First-principles data

Crystal, Symmetry, Case, Functional, Remark, Result, experiment
M'-type YTaO₄, -, "(010)-oriented surface, 16.6 Å thick film", GGA-PBE, -, mean NN distance 1.978 Å; slab thickness between the outermost nuclei 15.68 Å; shortest interatomic contact 1.855 Å, -
baddeleyite-type TaNO, -, "(001)-oriented surface, 10.2 Å thick film", PBE0@PBE, -, calculated minimum direct energy gap 3.803 eV, "bulk TaNO (P21/c): smallest direct gap = 2.67 eV (powder, optical)"
Fe, -, "(111) film, about 8 Å thick", GGA-PBEsol, doubtful, DOS near E_F (about ±0.2 eV) 2.291 states/eV per atom, -
monoclinic MgC₄H₄O₄, C2, "neutral O monovacancy (V_O) (site 2 of 2), 26-site supercell, all Δμ = 0 relative to the elemental phases", LDA, doubtful: it includes the strain energy of another functional's geometry, formation enthalpy 5.3 eV, -
CrSiTe₃, -, "neutral Si-on-Cr antisite (Si_Cr) in a sheet, 30-atom simulation cell", LDA+U, "doubtful: the moment doesn't fit the electron count, so bands are partly filled on this k-mesh", net magnetic moment of the simulation cell (spin only) 15.5 μ_B; largest on-site spin moment 3.562 μ_B, -
Sb2S3, C2/m, "sheet, 2 layers", rVV10, -, electron affinity 5.0 eV, -
PtAu, P4/mmm, "(101) surface, 9.1 Å film", GGA-PBE, -, calculated band-gap energy 0.0 eV, "bulk Au0.5Pt0.5 (alloy): band gap = 0 eV (metallic, no gap)"
tetragonal CsRbBr₂, P4/mmm, -, GGA-PBE, -, bulk modulus B_0 13 GPa, -
WMo, Cmmm, -, GGA-PBE, -, mean atomic volume 16 Å3/atom, -
SnSi2Ge3, Imm2, "neutral Si-on-Sn antisite, 30-atom cell, from the pure elements", GGA-PBE, -, formation enthalpy -0.2 eV, -
orthorhombic HfZrC, Pmn2₁, "Na substitutional on Hf (Na_Hf), 1-in-8 replacement", PET-MAD-S 1.6 (machine-learned potential), -, substitutional energy 3.1 eV, -
WMoS2Se2, P-3m1, "Bi substituting for W, 1 in 6", PBE+D3(BJ), -, unit-cell parameter a 3.280 Å; unit cell dimension c 24.66 Å; average nearest-neighbor distance at the 6-coordinate dopant site 2.743 Å; change in average atomic volume 3.421 %, -
trigonal In₉Al₂GaN₁₂, P31m, -, LDA, -, heat of formation -0.4 eV/atom, -
MoRu, P-6m2, "(11-20) surface, 4.1 Å film", GGA-PBEsol, -, specific surface energy 3.0 J m-2, -
trigonal W₂Mo₂S₇Se, P3m1, "Sb substitutional on S (Sb_S) (site 2 of 7), 1-in-28 replacement", PBE+D3(BJ), -, substitutional energy 2.8 eV, -
MoCoSi, F-43m, -, GGA-PBEsol, -, largest on-site spin moment 0.267 μ_B, -